Simulation summary

Crystal  Space group  System  Theory  Computed bandgap [eV]  experiment
SrCa2NP  P4/mmm  -  HSE06  1.2  -
Co2LaB2  I4/mmm  -3% equibiaxial strain in (001)  LDA  0.0  unstrained Co2LaB2 (I4/mmm): band gap = 0 eV (metallic, no gap)
Si2STeSe2  Cm  -  HSE06+D3(BJ)  2.1  -
CrO2  Fm-3m  at the lattice parameters of WO2  HSE06  0.3  -
antifluorite Mg2Si  -  -  LDA (VWN)  0.2  band gap = 0.77 eV (extrapolated to 0 K)
CsHSe  I4mm  -  TM  2.5  -
Mg2Ta2IBr7  Cm  -  HISS  0.0  -
Sn5SSe2Te2  R3m  at the lattice parameters of Pb5SSe2Te2  HSE06  0.5  -
HfTiSi2S8  I-4m2  -2.25% uniaxial strain along [100], other dimensions held  PBE0  2.6  -
V4SiGe3  R3  -  HSE06  0.0  -
GaCuPt  P63/mmc  -  HSE06  0.0  -
KCsBrI  R3m  +2% [0001] uniaxial strain  HSE06  4.7  -
Ge3S4Se2  P3m1  -  rev-vdW-DF2  0.0  -
PtNb2  P4/nmm  -  r²SCAN  0.0  PtNb2 (P42/mnm): band gap = 0 eV (a metal, no gap)
Sc3BiS2Te4  R3m  -  r2SCAN+D3(BJ)  0.9  -
AgPdLu2  P4/mmm  at the lattice parameters of Y2PdAg  HSE06  0.0  -